Q: What does r²SCAN+rVV10 give for Cs3K8SbTe4 (space group I4/m)?
A: The net magnetization is 0.00 μB per atom.

Task: estimate the r²SCAN+rVV10 result for VF5 (space group P1).
Answer: calculated energy gap 3.38 eV

Task: estimate the r²SCAN+U+rVV10 result for Cu<sub>2</sub>Ti<sub>5</sub>O<sub>12</sub> (100) (space group P-1).
Answer: ionization energy 6.45 eV

Task: estimate the r²SCAN+D4 result for ThSi2N2 (space group P-3m1).
Answer: E<sub>f</sub> -1.15 eV/atom

Task: estimate the r²SCAN+rVV10 result for ZrTe<sub>2</sub> (space group P-3c1).
Answer: interlayer sliding barrier 0.35 meV/Å² and sliding barrier ΔE<sub>slide</sub> (larger value if there are two inequivalent gaps) 0.35 meV/Å²

Task: estimate the r²SCAN result for chalcopyrite MgSnP<sub>2</sub>.
Answer: mass density 3.40 g/cm3, decomposition energy (negative if stable) -10 meV atom⁻¹ and cohesion energy 3.35 eV/atom

Q: What does PBEsol give for Ti<sub>5</sub>Ga<sub>2</sub> (107) (space group Imma)?
A: The γ<sub>surf</sub> is 1.98 J/m2.

Task: estimate the the study of doping limits (r²SCAN, against HSE06's band edges) result for Ga<sub>2</sub>(CN<sub>2</sub>)<sub>3</sub> (space group R-3c).
Answer: depth of the n-type pinning level below the bottom of the conduction band -0.10 eV

Task: estimate the HSE06 result for Ni<sub>3</sub>InBi (space group Pnma).
Answer: calculated energy gap 0.00 eV

Q: What does HSE06 give for Sr<sub>12</sub>IrTa<sub>7</sub>O<sub>32</sub> (space group P1)?
A: The calculated energy gap is 2.12 eV.

Q: What does r²SCAN give for Y<sub>3</sub>ThGe<sub>3</sub> (space group R3c)?
A: The mean atomic volume is 25.4 Å3/atom.

Task: estimate the r²SCAN+D4 result for TaTe<sub>2</sub> (space group Pnma).
Answer: mean atomic volume 27.0 Å3/atom
In the lab, TaTe2 (C2/m) shows a volume of 26.32 Å³/atom (diffraction).

Q: What does r²SCAN give for Ir3Sn12H (space group P1) (no spin)?
A: The mean atomic volume is 22.3 Å3/atom.

Q: What does PBEsol give for Ta2W3Au2 (space group I4/mmm)?
A: The compression modulus is 258 GPa.

Task: estimate the r²SCAN result for CoGeO<sub>4</sub> (space group I4<sub>1</sub>md).
Answer: largest atomic magnetic moment 0.65 μ_B, magnetisation μ<sub>0M</sub> 0.22 T, absolute value of the spin polarization at E<sub>F</sub> 100 % and E(lowest non-FM order) − E(FM) 10.6 meV per magnetic atom

Task: estimate the r²SCAN result for ordered Ba<sub>0.5</sub>Sr<sub>0.5</sub>SbO<sub>3</sub> (space group R3).
Answer: mean atomic volume 14.9 Å3/atom

Task: estimate the HSE06 result for SrPdSe (space group Cmcm).
Answer: calculated smallest direct gap 0.99 eV and bandgap calculated with spin–orbit coupling (SOC) 0.87 eV

Q: What does HSE06 give for Ca<sub>4</sub>WO<sub>7</sub> (space group P2<sub>1</sub>)?
A: The mean atomic volume is 13.5 Å3/atom.

Task: estimate the r²SCAN result for Cu2ZnSiS4 (space group Pmn21).
Answer: rigidity modulus 38 GPa and E-modulus 101 GPa

Task: estimate the r²SCAN result for CoAl<sub>5</sub> (space group I4/mcm).
Answer: mean atomic volume 15.3 Å3/atom

Task: estimate the HSEsol result for LiSr8In14SbSe16S16 (space group Pm).
Answer: mean atomic volume 26.8 Å3/atom

Q: What does r²SCAN+rVV10 give for YInS<sub>2</sub> (space group C2/m)?
A: The mean atomic volume is 26.2 Å3/atom.

Task: estimate the r²SCAN result for Ag<sub>21</sub>Hg<sub>3</sub>Si<sub>7</sub>BO<sub>32</sub> (space group R3).
Answer: compression modulus 96 GPa

Task: estimate the a learned potential, on a structure that the potential relaxed and DFT didn't result for MgAl<sub>2</sub>O<sub>4</sub> (space group Cmcm).
Answer: MLIP-relaxed volume (no DFT relaxation) 8.42 Å3/atom, formation energy from a machine-learning potential on its own relaxed structure without DFT relaxation -3.332 eV/atom and energy relative to competing phases from a machine-learning potential, on a geometry optimized with the potential but not with DFT 96 meV atom⁻¹
When MgAl2O4 (Fd-3m) is measured, the volume is 9.42 Å³/atom (diffraction). When MgAl2O4 (spinel, Fd-3m) is measured, the formation enthalpy is -549.5 kcal/mol (298.15 K, activity-corrected Al-Mg melt equilibrium).

Task: estimate the r²SCAN result for NaYMgMoO<sub>6</sub> (010) (space group Pc).
Answer: ionization energy 6.79 eV

Task: estimate the r²SCAN result for CrAl<sub>2</sub>C<sub>2</sub> (space group I-42d) (NSP calculation).
Answer: E<sub>f</sub> 0.15 eV/atom

Task: estimate the r²SCAN result for Ca<sub>4</sub>Ir<sub>6</sub>O<sub>19</sub> (space group I23).
Answer: compression modulus 92 GPa

Q: What does r²SCAN give for the (0001) surface of Zr3PS4 (space group P63/mmc)?
A: The γ<sub>surf</sub> is 0.04 J/m2.

Task: estimate the r²SCAN+rVV10 result for LiC4 (space group R-3m).
Answer: interlayer sliding barrier 6.27 meV/Å² and sliding barrier ΔE<sub>slide</sub> (larger value if there are two inequivalent gaps) 6.27 meV/Å²

Q: What does r²SCAN give for TlLuW2O8 (space group C2/c)?
A: The mean atomic volume is 13.1 Å3/atom.

Task: estimate the r²SCAN+D4 result for the (102) surface of LaCuI4 (space group P4/nbm).
Answer: γ<sub>surf</sub> 0.13 J/m2

Q: What does PBEsol give for ordered Ba<sub>1.5</sub>Sr<sub>0.5</sub>Si (space group P2<sub>1</sub>/m)?
A: The compression modulus is 27 GPa.